DFT results

LaScSe<sub>2</sub> in R-3m, rhombohedral by r²SCAN => computed E<sub>g</sub> 0.00 eV
PtIn2 in Fm-3m, Cr substituting for Pt, 1 in 8 by r²SCAN => lattice parameter a 6.429 Å, mean distance between the dopant and its 8 nearest neighbours 2.823 Å, relative variation of the volume per atom 1.197 %
Ag<sub>5</sub>Cu in P-3m1, trigonal, (11-20) facet, slab thickness = 8.5 Å by r²SCAN => surface formation energy 1.05 J/m²
TaMoS<sub>2</sub>Se<sub>2</sub> in Pmc2<sub>1</sub>, orthorhombic, neutral tantalum-on-molybdenum antisite defect (TaMo), relative to the pure elements, supercell of 24 atoms by r²SCAN+D3(BJ) => formation enthalpy -0.59 eV
BaSe<sub>3</sub> in Cmcm, orthorhombic, (001) facet, slab thickness = 14.6 Å by vdW-DF3-opt1 => computed E<sub>g</sub> 0.51 eV [measured: bulk BaSe3 (P-421m): band gap 1.6 eV (powder, optical absorption edge)]
Bi<sub>4</sub>Ta<sub>2</sub>O<sub>11</sub> in P-1, triclinic, selenium-for-oxygen substitution (SeO) (site 4 of 11), 1/22 substitution by MACE-MPA-0+D3(BJ) (machine-learned potential) => energy of substitution 3.34 eV
Ti<sub>6</sub>MoCo<sub>5</sub> in Cmmm, orthorhombic by EAM (force field) => V/N 14.7 Å3/atom
TiNb<sub>2</sub>Mo<sub>5</sub> in I4/mmm, tetragonal, chromium-for-molybdenum substitution (CrMo) (next to 2 Mo, 4 Nb and 2 Ti), 20% Cr-doped by r²SCAN => lattice parameter a 6.306 Å, c lattice constant 6.308 Å, mean distance between the dopant and its 8 nearest neighbours 2.731 Å, relative variation of the volume per atom -2.849 %
MnCoCdSi in P4mm, tetragonal by MACE-MPA-0 (machine-learned potential) => K<sub>0</sub> 111 GPa
Pd6CuIn5 in C2/m, neutral Cu-on-In antisite (site 1 of 3), 24-atom cell by r²SCAN+D3(BJ) => electronic density of states near the Fermi level (within about 0.4 eV) 0.363 states/eV per atom
CaRu<sub>4</sub>Sn<sub>6</sub> in I-42m, tetragonal, (001) facet, slab thickness = 4.9 Å by r²SCAN+SOC => work function 4.54 eV
AlSeAt in C2/m, monoclinic by LDA => computed largest spacing between adjacent energy levels near the Fermi level 0.988 eV, computed ε(lowest unoccupied) − ε(highest occupied) 0.988 eV
MgTi4InC2 in P-6m2 by r²SCAN => electronic density of states near the Fermi level (within about 0.4 eV) 0.546 states/eV per atom
GaAlBN<sub>3</sub> in Cc, monoclinic, neutral aluminum-on-nitrogen antisite defect (AlN) (site 1 of 3), supercell of 36 atoms by DD-PBE0 (remark: doubtful) => computed largest spacing between adjacent energy levels near the Fermi level 1.762 eV
Pt<sub>5</sub>S<sub>5</sub>Se<sub>3</sub>Te<sub>2</sub> in P3m1, trigonal, bismuth-for-selenium substitution (BiSe) (site 1 of 3), 1/9 substitution by r²SCAN+D3(BJ) => lattice parameter a 3.726 Å, c lattice constant 25.22 Å, mean distance between the dopant and its 3 nearest neighbours 2.715 Å, relative variation of the volume per atom -0.166 %
NaAcTe<sub>2</sub> in R-3m, rhombohedral, (11-20) facet, slab thickness = 7.1 Å by N12-SX => electron affinity 2.43 eV
Mo3VS3Te5 in P1, neutral S interstitial, 24-atom cell, from the pure elements by SevenNet-0 (machine-learned potential) (remark: doubtful: it includes the strain energy of another functional's geometry) => formation enthalpy 0.94 eV
SrMg<sub>2</sub>Rh<sub>2</sub> in P4/mbm, tetragonal, (100) facet, slab thickness = 3.9 Å by HISS (remark: doubtful: it includes the strain energy of another functional's geometry) => surface formation energy 1.12 J/m²
Ba2LaO3 in Immm, (010) surface, 10.6 Å film by r²SCAN => work function 2.52 eV
CaPdZn<sub>11</sub> in P-1, triclinic, neutral zinc-site vacancy (VZn) (site 6 of 7), relative to the pure elements, supercell of 26 atoms by r²SCAN+SOC (remark: doubtful: it includes the strain energy of another functional's geometry) => formation enthalpy 0.82 eV
CaNi4Si6 in I-42m, Sn substituting for Si (8-fold site), 1 in 18 by r²SCAN => lattice parameter a 6.134 Å, c lattice constant 8.393 Å, mean distance between the dopant and its 8 nearest neighbours 2.673 Å, relative variation of the volume per atom 2.289 %
ScHf<sub>5</sub>C<sub>6</sub> in C2/m, monoclinic, (010) facet, slab thickness = 4.9 Å by HSE12s => electronic density of states near the Fermi level (within about 0.2 eV) 0.333 states/eV per atom
Bi<sub>2</sub>CuO<sub>4</sub> in P4/ncc, tetragonal, selenium-for-oxygen substitution (SeO), 1/16 substitution by HSE (remark: not the ground state) => computed largest spacing between adjacent energy levels near the Fermi level 2.062 eV, computed ε(lowest unoccupied) − ε(highest occupied) 2.062 eV, total magnetic moment per cell 4 Bohr magnetons, largest on-site spin moment 0.717 Bohr magnetons [measured: undoped Bi2CuO4 (P4/ncc): band gap 1.75 eV]
SnGeSeTe in R3m, rhombohedral, (010) facet, slab thickness = 10.4 Å by LDA => electron affinity 4.39 eV
Sr<sub>2</sub>CuWO<sub>6</sub> in I4/m, tetragonal, (100) facet, slab thickness = 5.4 Å by r²SCAN => net magnetization 0.10 μB per atom
Hf<sub>3</sub>Ti<sub>2</sub>NbCoSb<sub>2</sub> in Amm2, orthorhombic by HSE => electronic density of states near the Fermi level (within about 0.4 eV) 0.466 states/eV per atom, enthalpy of mixing ΔH<sub>mix</sub> from the P-62m end members Hf<sub>3</sub>Ti<sub>3</sub>CoSb<sub>2</sub> and Hf<sub>3</sub>Nb<sub>3</sub>CoSb<sub>2</sub> -4.629 meV/atom
V4Co5 in I4/mmm, (100) surface, 7.6 Å film by GAM (remark: doubtful: it includes the strain energy of another functional's geometry) => surface formation energy 3.42 J/m²
Sc<sub>5</sub>Sb<sub>4</sub>Bi in Immm, orthorhombic by PET-OMat-S (machine-learned potential) => arithmetic mean of the Voigt and Reuss shear moduli 30.25 GPa, polycrystalline Young's modulus (Hill) 77.93 GPa, ν<sub>VRH</sub> 0.288
Pb<sub>4</sub>SnSe<sub>3</sub>Te<sub>2</sub> in I4mm, tetragonal by GGA-PBEsol (remark: doubtful: the gap is so narrow that the bands may be crossed or inverted) => computed E<sub>g</sub> 0.09 eV
SrPdP in P2<sub>1</sub>3, cubic, indium-for-palladium substitution (InPd), 1/8 substitution by LDA (remark: doubtful: it includes the strain energy of another functional's geometry) => energy of substitution 1.82 eV
MgY<sub>4</sub>Te<sub>5</sub> in I4/m, tetragonal, (001) facet, slab thickness = 9.1 Å by HSE => electronic density of states near the Fermi level (within about 0.2 eV) 0.467 states/eV per atom
Pt<sub>4</sub>Cu<sub>3</sub>Al in C2/m, monoclinic, (100) facet, slab thickness = 7.9 Å by GGA-PBEsol => work function 5.14 eV